Computed values

formula, space group, case, measured, method, remark, result
dicesium telluride (Cs2Te), Fm-3m, -, Cs2Te (Pnma): band gap 3.3 eV, HSE, -, calculated direct band gap 2.981 eV
MoMn2Al, Fm-3m, -, -, vdW-DF2, -, net spin moment 0.25 μ_B/atom
BeSnP2, I-42d, -, -, r²SCAN, -, atomic volume 19.9 Å³/atom
Al2Se2Te, I41md, -4.5% uniaxial strain along [100], -, r²SCAN, -, total (electronic + ionic) dielectric constant 7.6
MgNa2S4Zr, P2/m, keeping the Na2MgZrSe4 lattice, -, r²SCAN+D3(BJ), -, calculated direct band gap 1.714 eV
AlB2-type tantalum diboride, P6/mmm, "(10-10) biaxial strain, ε = -1.2%", unstrained TaB2 (P6/mmm): volume 8.81 Å³/atom (diffraction), GGA-PBEsol, -, atomic volume 8.9 Å³/atom
H2PdZr2, I4/mmm, -, -, r²SCAN, -, out-of-plane (c-axis) ρλ product 9.182 10⁻¹⁶ Ω m²
Ti4Si2CN, P-3m1, -, -, PET-MAD-S 1.6 (machine-learned potential), -, Voigt–Reuss–Hill shear modulus 104.5 GPa; VRH Young's modulus 256.6 GPa; second-order elastic constant C11 253.6 GPa; second-order elastic constant C12 79.26 GPa; second-order elastic constant C13 117.4 GPa; second-order elastic constant C33 293.0 GPa
AlFeHfIr, F-43m, -, -, GGA-PBEsol, -, formation energy -0.74 eV per atom
Ga4N3P, Pm-3m, -, -, HSE, -, formation energy 0.37 eV per atom
KAg2PSe4, I-42m, -, -, GGA-PBEsol, -, formation energy -0.35 eV per atom
A15 IrMo3, -, "ε = +2% along [111], all other strain components zero", "unstrained IrMo3 (Pm-3n): band gap 0 eV (a metal, no gap)", r²SCAN, -, calculated Eg 0.00 eV
As2OSSe, P1, "-2.4% equibiaxial strain in (010), other strain components zero", -, rVV10, without LO-TO splitting, highest-frequency Γ mode without LO–TO splitting 659 cm-1
AsCa2CdSb, Cmc21, keeping the Ca2MgAsSb lattice, -, GGA-PBEsol, without LO-TO splitting, highest-frequency Γ mode without LO–TO splitting 218 cm-1
ordered Mg0.2Hg0.2Zn0.6S, R3m, -, -, GGA-PBEsol, doubtful: two programs disagree under PBEsol, c-axis component of the lattice thermal conductivity tensor at 300 K 1.126 W m-1 K-1
ordered In0.5Al0.5MoO4, P-3m1, -, -, TM, -, formation energy -2.04 eV per atom
ordered SrAgP0.5As0.5, P-6m2, -, -, HSE, -, calculated direct band gap 0.567 eV
HgPbSTe, Cm, -, -, r²SCAN0, -, calculated Eg 1.46 eV
HfMg3Pd4, P4/mmm, -, -, GGA-PBEsol, -, atomic volume 16.2 Å³/atom
LiKSSe4, I-4, -, -, HISS, -, calculated direct band gap 2.241 eV
CuSi, Immm, at 5 gigapascals, -, r²SCAN, -, density of states within about 0.2 eV of the Fermi energy 0.236 states/eV per atom; ⟨vF⟩ 8.518 10⁵ m/s
ordered GeS0.5Te0.5, Cm, -, -, GGA-PBEsol, -, lattice parameter a 7.129 Å; unit cell dimension b 3.982 Å; unit-cell edge length c 6.801 Å; calculated density 5.558 g cm⁻³; average nearest-neighbor distance 2.592 Å; conventional-cell β 109.3 °
Zn5SSe4, I-4m2, -, -, Stillinger-Weber (force field), -, incompressibility 70 GPa
ordered Rb0.5K0.5O3, C2/m, -, -, SG4, -, density of states within about 0.2 eV of the Fermi energy 1.636 states/eV per atom
Au2MgMnN2Pt4, I4/mmm, keeping the MgMnNi4Au2N2 lattice, -, r²SCAN, -, min. optical phonon freq. at Γ (imag. as negative) -68.32 cm-1
Cd3Se2Sn3Te4, C2/m, -, -, GGA-PBEsol, -, atomic volume 27.4 Å³/atom
BRh6Zr2, Fm-3m, -, -, GGA-PBEsol, without LO-TO splitting, highest-frequency Γ mode without LO–TO splitting 629 cm-1
Co2FeNiZr2, C2/m, -, -, r²SCAN, -, net spin moment 0.63 μ_B/atom
Al9Ti2W, Fmmm, -, -, EAM (force field), doubtful: it relaxed to a cell whose proportions differ from the given one's by over 8%, min. optical phonon freq. at Γ (imag. as negative) 46.45 cm-1
AlZn3, R-3m, "(0001) biaxial strain, ε = +1.5%", -, r²SCAN, without LO-TO splitting, highest-frequency Γ mode without LO–TO splitting 273 cm-1
ordered Sn0.5Ge2.5C, R3m, -, -, PET-MAD-S 1.6 (machine-learned potential), -, second-order elastic constant C44 30.61 GPa; polycrystalline Poisson's ratio ν (Hill average) 0.267; longitudinal wave speed cL in a polycrystal 4.962 km s⁻¹; S-wave velocity of the polycrystalline material 2.797 km s⁻¹; Debye temperature from elastic constants 349.3 K
ordered Sc0.8In0.2N, I4/m, -, -, GAM, -, formation energy -0.87 eV per atom